Calculated properties

| compound | space group | system | lab value | theory | remark | result |
|---|---|---|---|---|---|---|
| AlMoN2 | Pmma | - | - | LDA | - | calculated electronic band gap 0.00 eV |
| Cd5Mg2Te7 | #160 | - | - | r²SCAN | - | mean atomic volume 34.8 A^3/atom |
| Lu2CuO4 | I4/mmm | on the lattice of Gd2CuO4 | - | r²SCAN | - | calculated electronic band gap 0.00 eV |
| SnGe4C | #8 | -0.5% uniaxial strain along [001] | - | HSE06 | - | calculated electronic band gap 0.00 eV |
| TiCo2IrSi5 | #156 | +0.5% biaxial strain in the (0001) plane | - | PBEsol | - | mean atomic volume 14.0 A^3/atom |
| CoTi2S4 | C2/m | at 4 GPa | - | PBEsol | - | density of states within about 0.2 eV of the Fermi energy 0.551 states/eV per atom |
| Mg3Co4Ga | #123 | on the lattice of Mg3Rh4Ga | - | PBEsol | - | net spin moment 0.22 Bohr magnetons per atom |
| Mo4Co2NiAg | #25 | on the lattice of Mo4Co2CuNi | - | HSE06 | - | density of states within about 0.4 eV of the Fermi energy 0.556 states/eV per atom |
| Pt3Ag7 | #38 | - | - | PBEsol | - | mean atomic volume 16.0 A^3/atom |
| Hg5Se4Te | P3m1 | - | - | r²SCAN | - | ΔHf -0.21 eV atom⁻¹ |
| C23H11F5O2S2 | #2 | at 0.5 GPa | - | HSE06+D3(BJ) | doubtful: the cell isn't fully relaxed | lowest q = 0 optical phonon frequency ν_opt (minus sign if imaginary) 33.02 cm⁻¹ |
| ordered Hf0.75Ti0.25O2 | #115 | - | - | r²SCAN | - | me* 1.41 m_0 |
| GeSc2Se4 | - | two-dimensional crystal | - | HSE12s | - | calculated smallest direct gap 1.173 eV |
| trilithium nitride | #221 | - | Li3N (P6/mmm): volume = 11.36 Å³/atom (diffraction) | TM | - | mean atomic volume 14.2 A^3/atom |
| ordered Cd0.5Mg0.5Se | #156 | - | - | SCAN | - | calculated electronic band gap 1.71 eV |
| corundum-type Mg4Ta2O9 | - | at 3 GPa | - | HSE06 | - | calculated electronic band gap 5.98 eV |